Simulation summary

cubic perovskite BaO3Ti, -3% biaxial strain in the (111) plane by rigid-ion Morse (force field) => atomic volume 12 Å3/atom; vs observed: unstrained BaO3Ti (Pm-3m): volume = 13.61 Å³/atom (diffraction)
pyrite-type CdSe2 (Pa-3), -1% biaxial strain in the (001) plane by GGA-PBEsol => atomic volume 24 Å3/atom
Bi2RuFeO6 (R3), -1.6% biaxial strain in the (0001) plane by MACE-MPA-0 (machine-learned potential) => atomic volume 13 Å3/atom
rock-salt CdSe by LDA => atomic volume 22 Å3/atom; vs observed: CdSe (P63mc): volume = 28.05 Å³/atom (diffraction)
Ag9InSnBi (P3m1) by AM05 => atomic volume 19 Å3/atom
SrGeTeS6 (P-31m) by PET-OMAD-S (machine-learned potential) => atomic volume 24 Å3/atom
wurtzite GaP (P63mc), -1.5% biaxial strain in the (0001) plane by LDA => atomic volume 20 Å3/atom; vs observed: unstrained GaP (F-43m): volume = 20.24 Å³/atom (diffraction)
N2NbTi (C2/m), +1.6% uniaxial strain along [100] by LDA => atomic volume 10 Å3/atom
CdO4Se (Cmcm) by RPBE => atomic volume 15 Å3/atom
GeO4Zr (I-4m2), +1.5% biaxial strain in the (110) plane by rigid-ion Morse (force field) (remark: doubtful: it relaxed to a cell whose proportions differ from the given one's by over 8%) => atomic volume 13 Å3/atom; vs observed: unstrained GeO4Zr (I41/a): volume = 10.41 Å³/atom (diffraction)
AuPd (R-3m), +1.6% biaxial strain in the (0001) plane by GGA-PBE => atomic volume 17 Å3/atom
MoS9W2 (Cmmm), at 1 GPa by GGA-PBEsol => atomic volume 27 Å3/atom
KIn2CP (P4mm), -2.25% biaxial strain in the (110) plane by r²SCAN => atomic volume 25 Å3/atom
rock-salt NaF (Fm-3m), +2% biaxial strain in the (001) plane by MACE-MPA-0 (machine-learned potential) => atomic volume 14 Å3/atom; vs observed: unstrained NaF (Fm-3m): volume = 12.44 Å³/atom (303 K, diffraction)
In5PAs3Sb (Cm) by GFN1-xTB (tight binding) => atomic volume 29 Å3/atom
GeSi2 (C2/m) by LDA => atomic volume 20 Å3/atom